DFT results

Experiment gives Se2W (P63/mmc) a volume of 20.26 Å³/atom (diffraction). DFT (LDA) gives 2H-Se2W a volume of 19.5 Å³/atom. DFT (r2SCAN) predicts that Cl6NbV (I4/mmm, #139) (remark: not the ground state) has an energy of formation of -1.43 eV/atom. DFT (PBEsol) gives LiAgSO4 (I-4) a volume of 13.8 Å³/atom. DFT (r2SCAN) predicts that AuCdKS2 (P2/c, #13) has a static permittivity of 9.4. DFT (r2SCAN) gives BaAl2Se2Te2 (Cccm) (+2% uniaxial strain along [100], other dimensions held) (remark: without LO-TO splitting) a top optical phonon of 394 cm-1. DFT (r2SCAN) gives Ba2GaAl (R3m) (+4.5% biaxial strain in the (0001) plane) a lowest optical phonon at the zone centre (negative if imaginary) of 48.76 cm⁻¹. DFT (PBEsol) predicts that V5W4 (P-3m1, #164) has a density of states within about 0.2 eV of the Fermi level of 0.943 states/eV per atom. PET-OMat-S (machine-learned potential) gives Mo9TaTi2 (Immm, #71) a transverse speed of sound in a polycrystal of 2.695 km/s and an elastic Debye temperature of 358.8 K. vdW-DF-cx gives InSn2 (Fmmm) a volume of 26.4 Å³/atom. DFT (PBEsol) gives Al3CuTi2 (R-3m, #166) a lowest optical phonon at the zone centre (negative if imaginary) of 113.2 cm⁻¹. PET-OMAD-S (machine-learned potential) gives ordered Cs1.5Na0.5WO4 (P-3m1, #164) a bulk modulus of 25 GPa. vdW-DF-C09 predicts that O4ScY (Cm, #8) (under 6 GPa) has a volume of 11.2 Å³/atom. PBEsol+D3(BJ) gives FIO2 (Cc, #9) ((010)-plane biaxial strain: +3%) (remark: doubtful: it relaxed to a cell whose proportions differ from the given one's by over 8%) a lowest optical phonon at the zone centre (negative if imaginary) of 59.67 cm⁻¹. DFT (PBEsol) gives PdZn5 (P-62m) a resistivity times mean free path, ρλ (along c) of 8.133 10⁻¹⁶ Ω m². hybrid DFT (HSE06) predicts that LuNaSe2 (R-3m, #166) has a lowest optical phonon at the zone centre (negative if imaginary) of 108.4 cm⁻¹. r²SCAN+SOC gives InSn (P4/mmm, #123) (-2% [100] uniaxial strain) (remark: doubtful: the k-mesh, or the interpolation on it, may be too coarse) an energy relative to the unstrained cell of 2.538 meV/atom and a uniaxial stress, positive in tension of -1.573 GPa. PBEsol+D3 gives O3SnSr (Cmcm, #63) (+0.8% [100] uniaxial strain) an energy relative to the unstrained cell of 0.748 meV/atom and a uniaxial stress, positive in tension of 2.260 GPa. DFT (PBEsol) gives CdCsNaO2 (C2/m, #12) a mean electron mass of 0.28 m_e. CAM-B3LYP gives PtS6SnTi (P3m1, #156) (+1.8% [1-100]/[11-20] shear strain) (remark: doubtful: the k-points may have missed a band edge, or a crossing of bands) a calculated band gap of 3.52 eV. MACE-MPA-0 (machine-learned potential) gives Al2CNTi2 (Imm2, #44) a volume of 12.0 Å³/atom. BEEF-vdW gives ordered Cd0.75Zn0.25S0.75Te0.25 (P3m1, #156) ((0001)-plane biaxial strain: +1.5%) a volume of 28.0 Å³/atom. PBEsol+DMFT predicts that BFe (Cmcm, #63) (+6.75% [100]/[001] shear strain) has a largest lasting moment of a d shell in the paramagnet of 0.979 μB, a largest instantaneous moment of a d shell of 1.923 μB and a mass enhancement of the quasiparticles of 2.711. PET-OMat-S (machine-learned potential) predicts that ordered Sr0.25Ca0.75S (P4/mmm, #123) (+0.75% [110] uniaxial strain) has a lowest optical phonon at the zone centre (negative if imaginary) of 73.53 cm⁻¹. DFT (PBEsol) gives Ta3NbCo4Si4 (P-43m) a mean electron mass of 0.25 m_e.